We ran r²SCAN+rVV10 on MnP-type molybdenum monoarsenide and found that its density of electronic states g(E) within roughly 0.2 eV on either side of the Fermi level is 0.524 states/eV per atom.
We ran hybrid DFT (HSE06) on Pd2Ga (space group I4/mcm) and found that its V/N is 15.1 Å³/atom. In experiments on Pd2Ga (Pnma), the volume is 14.43 Å³/atom (295 K, diffraction).
When VW<sub>3</sub>O<sub>8</sub> (vanadium tungsten oxide) (space group Immm) is calculated with hybrid DFT (HSE06), the calculated VBM–CBM gap is 0.00 eV.
We ran rVV10 on C<sub>2</sub>H<sub>2</sub>Cl<sub>4</sub> (space group P2<sub>1</sub>/c) (pressurized to 2 GPa) and found that its V/N is 15.6 Å³/atom.
When In<sub>3</sub>S<sub>4</sub>SbTe<sub>2</sub> (space group Cm) (uniaxial strain ε = +1.6% along [001]) is calculated with WC, the calculated minimum direct band gap is 1.548 eV.
We ran MACE-MPA-0 (machine-learned potential) on Ag<sub>3</sub>Ba<sub>3</sub>CaPd<sub>3</sub>Sr<sub>2</sub> (space group C2) (under biaxial strain of +2% in the (100) plane, other dimensions fixed) and found that its total energy per atom referenced to zero strain is 4.802 meV/atom and its mean biaxial stress (tension positive) is 1.154 GPa.
When intermetallic LiMnBi (space group P4/nmm) (lattice fixed to that of LiMnSb) is calculated with PBEsol+DMFT, the largest paramagnetic-state d-shell local moment at long times is 3.727 Bohr magnetons and the largest equal-time local magnetic moment of any d shell is 3.833 Bohr magnetons.
When Rb<sub>2</sub>HgSnSe<sub>4</sub> (rubidium mercury tin selenide) (space group I-42m) (lattice fixed to that of K<sub>2</sub>HgSnSe<sub>4</sub>) is calculated with DFT-LDA, the calculated VBM–CBM gap is 1.31 eV.